- In2 N1 P1 (#115): PET-OMAD-S (machine-learned potential) polycrystalline shear modulus in the Voigt-Reuss-Hill approximation 39.64 GPa, VRH-averaged elastic modulus E 103.8 GPa, stiffness matrix element C11 171.1 GPa, stiffness matrix element C12 36.11 GPa, stiffness matrix element C13 70.08 GPa, stiffness matrix element C33 125.6 GPa
- Cd3 Mg1 Se2 Te2 (#6): PET-OMAD-S (machine-learned potential) polycrystalline shear modulus in the Voigt-Reuss-Hill approximation 13.18 GPa, VRH-averaged elastic modulus E 35.89 GPa
- cubic AlSb: DFT-r2SCAN polycrystalline shear modulus in the Voigt-Reuss-Hill approximation 32.33 GPa, VRH-averaged elastic modulus E 81.27 GPa, stiffness matrix element C11 85.90 GPa, stiffness matrix element C12 40.61 GPa, stiffness matrix element C44 41.05 GPa; vs experiment: shear modulus 31.9 GPa, Young's modulus 83 GPa (polycrystal, 298 K), C11 89.4 GPa (ZnS type, single crystal, adiabatic), C12 44.27 GPa (single crystal, 300 K), C44 41.6 GPa (cubic ZnS structure)
- Cd4S3Te (P3m1): DFT-PBEsol polycrystalline shear modulus in the Voigt-Reuss-Hill approximation 15.25 GPa, VRH-averaged elastic modulus E 41.84 GPa, stiffness matrix element C11 76.22 GPa, stiffness matrix element C12 46.78 GPa, stiffness matrix element C13 38.92 GPa, stiffness matrix element C33 86.78 GPa
- RbCsMg2F6 (P4/mmm): PET-MAD-S 1.6 (machine-learned potential) polycrystalline shear modulus in the Voigt-Reuss-Hill approximation 44.71 GPa, VRH-averaged elastic modulus E 111.6 GPa, stiffness matrix element C11 121.7 GPa, stiffness matrix element C12 51.76 GPa, stiffness matrix element C13 49.96 GPa, stiffness matrix element C33 118.6 GPa
- Ag2 B2 C1 Tm1 (#139): SevenNet-l3i5 (machine-learned potential) polycrystalline shear modulus in the Voigt-Reuss-Hill approximation 21.39 GPa, VRH-averaged elastic modulus E 61.26 GPa, stiffness matrix element C11 158.2 GPa, stiffness matrix element C12 123.4 GPa, stiffness matrix element C13 143.6 GPa, stiffness matrix element C33 294.7 GPa
- ZnTe (zinc telluride) (#181): DFT-PBEsol polycrystalline shear modulus in the Voigt-Reuss-Hill approximation 29.02 GPa, VRH-averaged elastic modulus E 74.11 GPa, longitudinal acoustic velocity (polycrystalline average) 3.841 km/s, shear sound speed (polycrystalline) 2.134 km/s, θ_D from the mean sound velocity 241.6 K; vs experiment: ZnTe (F-43m): shear modulus 23.5 GPa, Young's modulus 60 GPa (polycrystal, 298 K), longitudinal speed of sound 3.8 km/s (298 K); ZnTe (cubic, F-43m): Debye temperature 225 K (single crystal)
- NbMoTi2Si4 (niobium molybdenum titanium silicide) (#25): PET-MAD-S 1.6 (machine-learned potential) (remark: doubtful: it relaxed to a cell whose proportions differ from the given one's by over 8%) polycrystalline shear modulus in the Voigt-Reuss-Hill approximation 66.69 GPa, VRH-averaged elastic modulus E 174.6 GPa, Poisson's ratio (Hill) 0.309, longitudinal acoustic velocity (polycrystalline average) 6.598 km/s, shear sound speed (polycrystalline) 3.471 km/s, θ_D from the mean sound velocity 469.8 K
- C1 Ge3 Pb1 Si3 (#25): PET-OMAD-S (machine-learned potential) polycrystalline shear modulus in the Voigt-Reuss-Hill approximation 40.75 GPa, VRH-averaged elastic modulus E 104.1 GPa
- cubic PbTiO3, optimization started from an orthorhombic Pmmm cell: DFT (LDA) polycrystalline shear modulus in the Voigt-Reuss-Hill approximation 105.9 GPa, VRH-averaged elastic modulus E 271.5 GPa, Poisson's ratio (Hill) 0.282, longitudinal acoustic velocity (polycrystalline average) 6.367 km/s, shear sound speed (polycrystalline) 3.511 km/s; vs experiment: PbTiO3 (P4mm): Young's modulus 81 GPa (298 K); PbTiO3 (perovskite, P4mm): Poisson's ratio 0.2 (ceramic, approximate)
- fluorite-type AuAl2: CHGNet 0.3.0 (machine-learned potential) polycrystalline shear modulus in the Voigt-Reuss-Hill approximation 4.81 GPa, VRH-averaged elastic modulus E 14.22 GPa, stiffness matrix element C11 113.0 GPa, stiffness matrix element C12 101.4 GPa, stiffness matrix element C44 4.25 GPa, Poisson's ratio (Hill) 0.477
- pyrite-type CdSe2 (#205): DFT-PBEsol polycrystalline shear modulus in the Voigt-Reuss-Hill approximation 19.32 GPa, VRH-averaged elastic modulus E 52.20 GPa, stiffness matrix element C11 80.56 GPa, stiffness matrix element C12 47.22 GPa, stiffness matrix element C44 21.32 GPa
- Al1 Ga3 P2 Sb2 (#42): PET-OMat-S (machine-learned potential) polycrystalline shear modulus in the Voigt-Reuss-Hill approximation 35.51 GPa, VRH-averaged elastic modulus E 88.30 GPa, highest zone-center phonon frequency of the computed cell 369.2 1/cm, ΔE vs. Pmm2 order 0.117 meV atom⁻¹
- W4GeSi7 (Amm2): MACE-MPA-0 (machine-learned potential) polycrystalline shear modulus in the Voigt-Reuss-Hill approximation 191.4 GPa, VRH-averaged elastic modulus E 471.9 GPa, Poisson's ratio (Hill) 0.232, longitudinal acoustic velocity (polycrystalline average) 7.358 km/s, shear sound speed (polycrystalline) 4.345 km/s, θ_D from the mean sound velocity 598.8 K
- Cu1 In2 S2 Sb1 (#119): PET-MAD-S 1.6 (machine-learned potential) polycrystalline shear modulus in the Voigt-Reuss-Hill approximation 20.67 GPa, VRH-averaged elastic modulus E 55.34 GPa, stiffness matrix element C11 97.97 GPa, stiffness matrix element C12 33.84 GPa, stiffness matrix element C13 47.72 GPa, stiffness matrix element C33 65.21 GPa
- W2CrO9 (tungsten chromium oxide) (#65): PET-OMat-S (machine-learned potential) polycrystalline shear modulus in the Voigt-Reuss-Hill approximation 86.00 GPa, VRH-averaged elastic modulus E 208.8 GPa, Poisson's ratio (Hill) 0.214, longitudinal acoustic velocity (polycrystalline average) 6.762 km/s, shear sound speed (polycrystalline) 4.080 km/s, θ_D from the mean sound velocity 543.4 K